Calculated properties

D022 titanium trialuminide / r²SCAN-L / volume 15.5 Å³ per atom
Lu5Ge3 (P63/mcm, hexagonal) / PET-OMATPES (a learned potential that was trained on r²SCAN), at its own relaxed structure and not DFT's / volume 22.7 Å³ per atom
hetaerolite (zinc manganese oxide) / HSE06+D3 / volume 10.6 Å³ per atom [experiment: volume = 10.80 Å³/atom (diffraction)]
titanium carbosilicide (P63/mmc, hexagonal) / HSEsol / volume 11.6 Å³ per atom [experiment: volume = 11.89 Å³/atom (diffraction)]
Rb2CuVS4 (Fddd, orthorhombic) / revPBE / volume 30.2 Å³ per atom [experiment: volume = 26.55 Å³/atom (293 K, diffraction)]
tetragonal lead(II) titanate (P4mm, tetragonal) / r²SCAN+rVV10 / volume 12.6 Å³ per atom [experiment: volume = 12.68 Å³/atom (298 K, diffraction)]
TmPt2 (Fd-3m, cubic) / r²SCANh / volume 18.0 Å³ per atom [experiment: volume = 17.97 Å³/atom (diffraction)]
BiCu3S3 (P212121, orthorhombic) / vdW-DF-cx (remark: it relaxed far from the starting structure) / volume 17.7 Å³ per atom [experiment: volume = 19.26 Å³/atom (diffraction)]
orthorhombic ZnGeN2 (Pna21) / PBE+D3 / volume 11.5 Å³ per atom [experiment: volume = 11.40 Å³/atom (diffraction)]
AlB2-type manganese diboride / DFT-LDA / volume 7.2 Å³ per atom [experiment: volume = 7.93 Å³/atom (diffraction)]
kyawthuite (bismuth antimonate) / DFT-LDA / volume 12.6 Å³ per atom [experiment: volume = 12.86 Å³/atom (293 K, diffraction)]
NaV2O5 (Pmmn, orthorhombic) / DFT (PBEsol) / volume 12.2 Å³ per atom [experiment: volume = 12.12 Å³/atom (diffraction)]
L21 Ni2NbAl / PBE0 / volume 13.1 Å³ per atom
B2 ScPt / revPBE+D3 / volume 17.0 Å³ per atom [experiment: volume = 17.48 Å³/atom (diffraction)]
cubic SrTiO3 (Pm-3m) / optB86b-vdW / volume 12.0 Å³ per atom [experiment: volume = 11.91 Å³/atom (diffraction)]
caesium hexafluorohafnate (P-3m1, trigonal) / PBE0 / volume 20.5 Å³ per atom [experiment: volume = 19.65 Å³/atom (diffraction)]
Mn7SiO12 (I41/acd, tetragonal) / SCAN / volume 10.4 Å³ per atom [experiment: volume = 10.38 Å³/atom (diffraction)]
Co4Nb2O9 (P-3c1, trigonal) / DFT (r2SCAN) / volume 10.8 Å³ per atom [experiment: volume = 10.96 Å³/atom (diffraction)]
orthorhombic calcium silicon nitride / PBE0 / volume 12.1 Å³ per atom [experiment: volume = 12.11 Å³/atom (150 K, diffraction)]
NaBO2 (R-3c) / r²SCAN+D3 / volume 10.5 Å³ per atom [experiment: volume = 11.08 Å³/atom (diffraction)]
platinum(IV) selenide (P-3m1, trigonal) / MS2 / volume 23.6 Å³ per atom [experiment: volume = 20.18 Å³/atom (diffraction)]
caesium antimony iodide (P-3m1, trigonal) / vdW-DF-cx / volume 44.6 Å³ per atom [experiment: volume = 46.04 Å³/atom (diffraction)]
Bi7O5F11 (C2) / rVV10 / volume 15.3 Å³ per atom [experiment: volume = 14.85 Å³/atom (293 K, diffraction)]
Tl3TaS4 (I-43m, cubic) / rev-vdW-DF2 / volume 28.5 Å³ per atom [experiment: volume = 28.20 Å³/atom (diffraction)]